{"compound": "chalcopyrite ZnSiAs2", "method": "HSE06 hybrid DFT", "lattice constant a [Å]": 5.624, "lattice constant c [Å]": 10.92, "density [g/cm³]": 4.679, "mean distance to the nearest neighbour [Å]": 2.387, "mean distance from As to its 4 nearest neighbours [Å]": 2.413, "lab value": "a = 5.61, c = 10.88 Å, density 4.7 g/cm³ (chalcopyrite)"}
{"compound": "HfNiAuAl", "space_group": "P-3m1", "method": "DFT (PBEsol)", "formation energy [eV/atom]": -0.62}